compound	space group	functional	electron density-of-states effective mass [m_0]	minimum directional electron effective mass [m_0]	m*e along the heaviest axis [m_0]	CB to CB+1 separation ΔE at the CBM k-point [eV]	density of states effective mass of holes mdh [m_0]	smallest principal effective mass of holes [m_0]	observed
CsPbBr3	Cmcm	r2SCAN+rVV10	0.91	0.31	1.51	0.09	1.11	0.33	CsPbBr3 (Pnma): hole mass = 0.26 m_e (angle-resolved photoelectron spectroscopy)